With DFT (PBEsol), we obtain for wurtzite BN ((10-10) plane strained biaxially by -2.4%) a lattice constant c of 4.104 Å, a density of 3.657 g/cm³, a mean distance to the nearest neighbour of 1.535 Å, a shortest distance from B to its first shell of neighbours of 1.535 Å, a longest distance from B to its first shell of neighbours of 1.556 Å and a strain normal to the (10-10) plane of 0.531 %. In experiments on unstrained BN (w-BN, P63mc), a = 2.55, c = 4.213 Å (298 K, X-ray structural analysis). In experiments on unstrained BN (wurtzite, P63mc), the density is 3.49 g/cm³ (calculated from X-ray data).

Calculations on Ba2GeO4 (I4/mmm) with rigid-ion Morse (force field) yield a volume of 15 Å³/atom.

Calculations on GaAlBAs3 (P3m1) ((11-20) plane strained biaxially by +2%) with WC yield a volume of 20 Å³/atom.

Calculations on Pb (Im-3m) with WC yield a density of states within about 0.2 eV of the Fermi level of 0.578 states/eV per atom and a mean Fermi velocity of 13.44 10⁵ m/s.

Calculations on Cs2GeF6 (Fm-3m) with DFT (PBEsol) yield a bulk modulus of 18 GPa.

With DFT (PBEsol), we obtain for Y2ScInN4 (R-3m) a long-wavelength refractive index (mean over directions) of 3.143.

With PET-OMAD-S (machine-learned potential), we obtain for SrRh2P2 (I4/mmm) a bulk modulus of 82 GPa.

With r2SCAN meta-GGA, we obtain for β-Sn (I41/amd) ((001) plane strained biaxially by +2.4%) a volume of 28 Å³/atom. Experiment gives unstrained Sn (I41/amd) a volume of 27.05 Å³/atom (diffraction).

Calculations on Ga2PAs (P-4m2) with GFN1-xTB (tight binding) yield a volume of 23 Å³/atom.

Calculations on Ga2AlSb3 (P3m1) with DFT (PBEsol) yield a bulk modulus of 53 GPa.

With PW91, we obtain for YGaN2 (P-4m2) (+1.5% biaxial strain parallel to (110), zero out-of-plane strain) a mean electron mass of 0.21 m_e.

With DFT (PBEsol), we obtain for rock-salt ZrN (Fm-3m) a highest zone-centre vibration of the computed cell of 500.0 cm⁻¹, a Poisson's ratio (Hill average) of 0.254, a longitudinal speed of sound in a polycrystal of 8.075 km/s, a transverse speed of sound in a polycrystal of 4.638 km/s and an elastic Debye temperature of 673.4 K. In experiments on it, the Poisson's ratio is 0.22 (sound velocity) and the Debye temperature is 515 K (calorimetric).

With DFT-LDA, we obtain for rock-salt CaS ((001) plane strained biaxially by +1.6%) a theoretical band gap of 2.1 eV. In the lab, unstrained CaS (Fm-3m) shows a band gap of 4.41 eV.

Calculations on ordered TaGe0.5Si1.5 (P4mm) with DFT (PBEsol) yield a lowest optical phonon at the zone centre (negative if imaginary) of 130.4 cm⁻¹, a resistivity from phonons at 300 K (in the basal plane) of 9.491 μΩ cm, a resistivity from phonons at 300 K (along c) of 13.06 μΩ cm, an electron-phonon coupling constant λ of 0.277 and an electrons' mean free path at 300 K of 13.15 nm. Measurements on TaGe0.5Si1.5 (alloy, P6222) find a resistivity of 73 μΩ cm (298 K).

Calculations on HfAu2Zn (Fm-3m) with DFT (PBEsol) yield an energy of formation of -0.5 eV/atom.

With DFT (PBE), we obtain for ZnGa2 (Fm-3m) a volume of 19 Å³/atom.